monoclinic RbNaZnTe2 in C2/c, monoclinic by PBEsol => electron band mass 0.19 m0
trigonal MgMnTeO6 in P312, trigonal, at 2 GPa by DD-r²SCANH (remark: not the ground state) => computed E_g 4.33 eV
trigonal Mo3Co2NiSi3 in P3m1, trigonal, +1% uniaxial strain along [1-100] by r2SCAN => lattice parameter a 3.818 Å, c 10.17 Å, ρ 7.154 g/cc, average nearest-neighbour interatomic distance 2.340 Å, smallest first-neighbour distance of silicon 2.257 Å, largest Si–ligand distance in the first coordination shell 2.839 Å
trigonal Cu7Si2 in P-3m1, trigonal, at 12 GPa by r2SCAN => lattice parameter a 3.954 Å, c 7.282 Å, ρ 8.438 g/cc, average nearest-neighbour interatomic distance 2.389 Å, smallest first-neighbour distance of copper 2.363 Å, largest Cu–ligand distance in the first coordination shell 2.818 Å
monoclinic ordered Hf0.5Zr0.5MoS2Se2 in C2/m, monoclinic by rev-vdW-DF2 => average distance from the Mo site to its 6 nearest neighbors 2.486 Å
Ta4SnC2Se in P-6m2, +3% uniaxial strain along [1-100] by r2SCAN (remark: doubtful) => elastic strain energy 6.460 meV atom⁻¹
monoclinic Sb2S3 in P21/m, monoclinic by PBEsol => volume per atom 26.4 A^3/atom [measured: Sb2S3 (Pnma): volume 24.25 Å³/atom (173 K, diffraction)]
monoclinic PbGeAs2O8 in C2/m, monoclinic by r2SCAN => ρ 5.784 g/cc, average nearest-neighbour interatomic distance 1.780 Å, lattice parameter a 8.016 Å, length of lattice vector b 5.356 Å, c 7.474 Å, cell angle beta (conventional cell) 93.90 °
cubic VMo3 in Fm-3m, cubic, at 2.5 GPa by SevenNet-0 (machine-learned potential) => volume per atom 15.1 A^3/atom
W2MoS4Te2 in Cm by rev-vdW-DF2 => computed E_g 0.73 eV
tetragonal LaFePdSb2 in P4/nmm, tetragonal by PBEsol => N(E) within ~0.2 eV of E_F 0.799 states/eV per atom
Rb3NbO4 in I-42m, +3% biaxial strain in the (100) plane by vdW-DF-C09 => electron band mass 0.57 m0
CsScSe2 in C2/c by SevenNet-l3i5+D3(BJ) (machine-learned potential) => volume per atom 38.4 A^3/atom
monoclinic ScBiS2 in C2/c, monoclinic by AM05 (remark: doubtful: it includes the strain energy of another functional's geometry) => formation energy from the elements -1.19 eV per atom
In2Si2O7 in C2/m, -3% biaxial strain in the (010) plane by HSE06 => electron band mass 0.38 m0
triclinic Ga3AuO6 in P-1, triclinic by MACE-MPA-0 (machine-learned potential) => volume per atom 11.5 A^3/atom
tetragonal CuHfN2 in I41/amd, tetragonal by r2SCAN => ρ 9.894 g/cc, average nearest-neighbour interatomic distance 2.125 Å, lattice parameter a 4.207 Å, c 10.24 Å, average distance from the Cu site to its 4 nearest neighbors 2.125 Å
A15 Cr3Os by HSE06 => computed E_g 0.00 eV [measured: band gap 0 eV (A15, a metal, no gap)]
hexagonal ordered Hf3Al0.5Ga0.5 in P-6m2, hexagonal by r2SCAN => formation energy from the elements -0.24 eV per atom
orthorhombic SnH3Cl in Cmc21, orthorhombic by HSE12 => computed E_g 6.09 eV
tetragonal Cu9Hg2Ge in P4/mmm, tetragonal by WC => N(E) within ~0.4 eV of E_F 0.264 states/eV per atom
monoclinic Ba2LuBiO6 in C2/m, monoclinic by r2SCAN => structural energy difference relative to the R-3 form -0.09 meV atom⁻¹
tetragonal Sc6Ru4FeCo in P4/mmm, tetragonal, +3% uniaxial strain along [100], other dimensions held by r2SCAN => magnetization M 0.22 μB per atom
CdSiP2 chalcopyrite, -0.8% uniaxial strain along [110] by vdW-DF-cx => computed E_g 1.35 eV [measured: unstrained CdSiP2 (I-42d): band gap 2.2 eV]